First-principles data

GGA-PBE run on alpha-PbO2-type tin(IV) oxide(100) surface, 9.6 Å film finished: calculated energy band gap = 1.0 eV [experiment: SnO2 (Pbcn): band gap 3.79 eV (film, (100) face, optical transmittance)]
r2SCAN meta-GGA run on Ti2CSn MAX phase (space group P6_3/mmc, no. 194), tantalum substitutional on titanium, 25% Ta finished: DOS near EF (about ±0.4 eV) = 0.462 states/eV per atom
PET-MAD-S 1.6 (machine-learned potential) run on rock salt zirconium(III) nitride(001) surface, 4.6 Å film finished: surface energy γ = 1.6 J/m²
GGA-PBEsol run on barium carbonate (space group C2/m, no. 12), boron substitutional on carbon, 25% B (remark: doubtful) finished: calculated largest eigenvalue gap in the neighborhood of the Fermi level = 4.080 eV